Calculated properties

crystal & space group & case & theory & remark & result & experiment \\
\hline
TiS & No. 194 & substitutional Zr impurity at the Ti site (Zr$_{\mathrm{Ti}}$), site fraction 1/18 & DFT-r2SCAN & - & unit-cell parameter a 3.278 Å; cell parameter along the c axis 6.455 Å; mean dopant–neighbour distance over the 6 closest atoms 2.547 Å; relative change in volume per atom 1.277 % & - \\
Mg$_{5}$PtZn$_{4}$ & No. 123 & substitutional Li impurity at the Mg site (Li$_{\mathrm{Mg}}$) (next to 6 Mg and 8 Zn), site fraction 1/20 & DFT-r2SCAN & doubtful: the k-mesh, or the interpolation on it, may be too coarse & unit-cell parameter a 3.259 Å; cell parameter along the c axis 15.82 Å & - \\
Pb$_{2}$CdSnTe$_{4}$ & No. 10 & substitutional As impurity at the Te site (As$_{\mathrm{Te}}$) (next to 1 Cd, 3 Pb and 2 Sn), 12.5% As substitution & DFT-r2SCAN & doubtful: the cells may differ in a second way, such as a distortion that only some of them made, so their differences needn't come from the stated change & unit-cell parameter a 7.813 Å; lattice parameter b 4.397 Å; cell parameter along the c axis 7.900 Å; relative change in volume per atom -2.300 % & - \\
Pd$_{3}$In$_{7}$ & No. 229 & substitutional Sn impurity at the In site (Sn$_{\mathrm{In}}$) (4-fold site), site fraction 1/28 & DFT-r2SCAN & - & unit-cell parameter a 9.514 Å; mean dopant–neighbour distance over the 4 closest atoms 2.761 Å; relative change in volume per atom 0.074 % & - \\
cubic antiperovskite Ca3GeO & Pm-3m & - & DFT-r2SCAN & - & unit-cell parameter a 4.716 Å & a = 4.728 Å (diffraction) \\
PtNiGa & No. 2 & - & DFT-r2SCAN & - & unit-cell parameter a 3.772 Å; lattice parameter b 4.525 Å; cell parameter along the c axis 5.262 Å; volumetric mass density 13.51 g/cm³; mean nearest-neighbor separation 2.553 Å; mean bond length at the Ni site for 12-fold coordination 2.654 Å & - \\
AmI$_{2}$ & No. 14 & - & DFT-PBEsol & - & unit-cell parameter a 7.236 Å; lattice parameter b 8.057 Å; cell parameter along the c axis 7.690 Å; volumetric mass density 7.425 g/cm³; mean nearest-neighbor separation 3.197 Å; interaxial angle β in the conventional cell 97.56 degrees & a = 7.677, b = 8.311, c = 7.925 Å (diffraction, on the paper's own axes), density 6.6 g/cm³ (EuI2 type) \\
hexagonal CdTe & - & substitutional Pd impurity at the Cd site (Pd$_{\mathrm{Cd}}$), site fraction 1/18 & DFT-r2SCAN & - & unit-cell parameter a 4.595 Å; cell parameter along the c axis 7.605 Å; mean dopant–neighbour distance over the 4 closest atoms 2.661 Å; relative change in volume per atom -1.469 % & - \\
orthorhombic CuGeO3 & Pmma & Ru substituting for Ge, 25% Ru & r2SCAN+rVV10 & not the ground state; doubtful & unit-cell parameter a 8.180 Å & - \\
Hf4GaC3 & P63/mmc & N substituting for C (site 2 of 2), 1 in 18 & DFT-r2SCAN & - & unit-cell parameter a 3.292 Å; cell parameter along the c axis 24.41 Å; mean dopant–neighbour distance over the 6 closest atoms 2.305 Å; relative change in volume per atom -0.455 % & - \\
Nb$_{2}$VAu$_{2}$ & No. 139 & - & DFT-r2SCAN & - & unit-cell parameter a 3.306 Å; cell parameter along the c axis 15.36 Å & - \\
CsCrSe$_{2}$ & No. 166 & - & DFT-r2SCAN & - & unit-cell parameter a 3.895 Å; cell parameter along the c axis 24.13 Å & - \\